kyawthuite (BiSbO4) [C2/c] by r2SCANh (remark: without LO-TO splitting) → ω<sub>max</sub>(Γ) 800 cm⁻¹; vs experimental value: highest zone-centre phonon = 783 cm⁻¹ (powder, Raman)
cubic perovskite potassium magnesium fluoride by BLYP (remark: without LO-TO splitting) → ω<sub>max</sub>(Γ) 406 cm⁻¹; vs experimental value: highest zone-centre phonon = 456.7 cm⁻¹ (single crystal, infrared reflectivity at room temperature)
barium orthovanadate [R-3m, no. 166] by revPBE (remark: without LO-TO splitting) → ω<sub>max</sub>(Γ) 830 cm⁻¹
inverse spinel nickel ferrite [Imma, no. 74] by PBE+D3 (remark: D3 may have made this false; without LO-TO splitting) → ω<sub>max</sub>(Γ) 614 cm⁻¹; vs experimental value: NiFe2O4 (alloy, Fd-3m): highest zone-centre phonon = 705 cm⁻¹ (295 K, polarized Raman)